Simulation summary

We ran PBEsol+D3(BJ) on Bi2O2Se (bismuth oxyselenide) in I4/mmm, No. 139 (+1.5% strain along the [100] axis, no transverse cell relaxation) (remark: doubtful: the gap is so narrow that the bands may be inverted) and found that its electron effective mass is 0.15 electron masses. In experiments on unstrained Bi2O2Se (tetragonal anti-ThCr2Si2 type, I4/mmm), the electron mass is 0.17 m_e (single crystal, in the basal plane, Shubnikov-de Haas).

When Nb2Sn3Te10 in P-3m1, No. 164 is calculated with LDA (remark: doubtful: it includes the strain energy of another functional's geometry), the formation energy is -0.15 eV per atom.

We ran HSE on Ba9Ge4O in I4/m, No. 87 (+1.5% strain applied along the [001] axis) and found that its computed band gap is 0.38 eV.

When Cu2HgAl2S5 in Cm, No. 8 is calculated with HSE, the computed smallest direct gap is 1.688 eV.

We ran PET-OMAD-S (machine-learned potential) on Sc3Sb2Se in Immm, No. 71 and found that its bulk modulus is 78 GPa.

When Nb5WCo4 in P4/mmm is calculated with PET-OMat-S (machine-learned potential) (remark: doubtful: it relaxed to a cell whose proportions differ from the given one's by over 8%), the formation energy is -0.01 eV per atom.

When Cs3KRb2O6 in Imm2 (-1.2% biaxial strain in the (001) plane) is calculated with HSE, the lattice constant a is 6.226 Å, the lattice constant b is 12.57 Å, the lattice constant c is 7.355 Å, the density is 4.066 g/cm³, the mean distance to the nearest neighbour is 2.164 Å and the shortest distance from Rb to its first shell of neighbours is 2.809 Å.

We ran HSE on BaSrInVO6 in F-43m, No. 216 and found that its computed band gap is 3.14 eV.